Formula	Symmetry	System	Theory	Remark	Result	experimental value
L21 TaCo2Al	-	uniaxial [110] strain of -2.25%, laterally clamped	PBEsol	-	DOS within ~0.2 eV of E_F 0.489 states/eV per atom; average v_F 2.774 10⁵ m/s; spin polarisation in the vicinity of the Fermi level 9.45 %; maximum local spin moment 0.964 Bohr magnetons; energy relative to the unstrained structure 8.124 meV per atom; σ_uniaxial (tensile > 0) -8.964 GPa	unstrained TaCo2Al (Fm-3m): ordered moment = 0.75 μB (for Co)
Ni5Al	Cmmm	-4.5% uniaxial strain along [001]	LDA	-	DOS within ~0.2 eV of E_F 1.194 states/eV per atom; spin polarisation in the vicinity of the Fermi level -41.25 %; maximum local spin moment 0.265 Bohr magnetons	-
TiNi2Ge	P63/mmc	using the ZrNi2Ge cell parameters	HSE06	-	DOS within ~0.2 eV of E_F 0.622 states/eV per atom	-
NbIrCo	P63/mmc	+2.4% uniaxial strain along [11-20]	MS-PBEl	-	DOS within ~0.2 eV of E_F 0.747 states/eV per atom; energy relative to the unstrained structure 8.675 meV per atom; σ_uniaxial (tensile > 0) 8.501 GPa	-
Sc3As2S	P-3m1	-	MS0	-	DOS within ~0.2 eV of E_F 0.287 states/eV per atom	-
Sr2LuWO6	C2/m	shear strain of +4.5% between the [100] and [010] directions	PBEsol	-	DOS within ~0.2 eV of E_F 0.333 states/eV per atom; energy relative to the unstrained structure 4.095 meV per atom; shear stress σ_s 2.305 GPa	-
TaWTiC3	R3	-	LDA	-	DOS within ~0.2 eV of E_F 0.898 states/eV per atom	-
Mg2ZrPt4Ge	P4/mmm	-	PBEsol	-	DOS within ~0.2 eV of E_F 0.579 states/eV per atom	-
CdMgPtSb	F-43m	-	HSE06	-	DOS within ~0.2 eV of E_F 0.498 states/eV per atom; average v_F 7.803 10⁵ m/s	-
Rh2Ni	Immm	-	r2SCAN	-	DOS within ~0.2 eV of E_F 1.612 states/eV per atom; average v_F 2.784 10⁵ m/s; VRH shear modulus G 122.2 GPa; VRH-averaged elastic modulus E 317.7 GPa; ν (Hill average) 0.300; longitudinal acoustic velocity (polycrystalline average) 6.101 km s⁻¹	-
Ti6HfAl	P-6m2	-	WC	-	DOS within ~0.2 eV of E_F 0.904 states/eV per atom	-
CuSc2O	R3m	-	HSE06	-	DOS within ~0.2 eV of E_F 0.509 states/eV per atom; average v_F 2.927 10⁵ m/s	-
Ba2IrNiO6	Fm-3m	(001) plane strained biaxially by +3%	PBEsol	doubtful: two programs disagree under PBEsol	DOS within ~0.2 eV of E_F 0.379 states/eV per atom; energy relative to the unstrained structure 13.44 meV per atom; average in-plane stress (σ_xx + σ_yy)/2 (tensile > 0) 5.038 GPa	-
Ti3N	P6322	-	r2SCAN	-	DOS within ~0.2 eV of E_F 0.472 states/eV per atom	-
Ca2InNi2	Immm	-	LDA	-	DOS within ~0.2 eV of E_F 0.708 states/eV per atom	-
SrMgAu2Sn2	P-3m1	using the SrMgAu2Ga2 cell parameters	HSE06	-	DOS within ~0.2 eV of E_F 0.303 states/eV per atom	-
PtCu2Al	P4/mmm	on the lattice of NiCu2Al	LDA	-	DOS within ~0.2 eV of E_F 0.364 states/eV per atom; average v_F 6.571 10⁵ m/s	-
CsCl-type AlPt	-	-	optB88-vdW	-	DOS within ~0.2 eV of E_F 0.342 states/eV per atom	-
MoPt2Cu	P4/mmm	-	WC	-	DOS within ~0.2 eV of E_F 0.533 states/eV per atom; average v_F 5.292 10⁵ m/s	-
Tl3BiSe4	I4/mmm	-	OFR2	-	DOS within ~0.2 eV of E_F 0.446 states/eV per atom	-
AuSb	P21/m	-	WC	-	DOS within ~0.2 eV of E_F 0.417 states/eV per atom; average v_F 10.52 10⁵ m/s	-
MgLu3O	Pmmm	-	PBEsol	-	DOS within ~0.2 eV of E_F 0.736 states/eV per atom; VRH shear modulus G 39.59 GPa; VRH-averaged elastic modulus E 99.60 GPa; polarization-averaged intraband plasma energy 3.778 eV; product of resistivity and electron mean free path, averaged over directions 14.66 10⁻¹⁶ Ω m²; ν (Hill average) 0.258	-
MoNiCuAl	F-43m	on the lattice of TiNiCuAl	AM05+SOC	-	DOS within ~0.2 eV of E_F 1.269 states/eV per atom; maximum local spin moment 0.349 Bohr magnetons; maximum magnitude of the site-projected orbital moment 0.012 Bohr magnetons	-
La4Cd3Ga	R-3m	on the lattice of La4Zn3Ga	HSE06	-	DOS within ~0.2 eV of E_F 0.966 states/eV per atom	-
Hf2Sn	Cmmm	(100) plane strained biaxially by +1%	LDA	-	DOS within ~0.2 eV of E_F 0.653 states/eV per atom; energy relative to the unstrained structure 1.936 meV per atom; average in-plane stress (σ_xx + σ_yy)/2 (tensile > 0) 1.357 GPa	-
MoNb3C2N2	P3m1	-	WC	-	DOS within ~0.2 eV of E_F 0.310 states/eV per atom	-
HfZr2C	Cmmm	-	HSE06	-	DOS within ~0.2 eV of E_F 0.411 states/eV per atom; average v_F 5.317 10⁵ m/s	-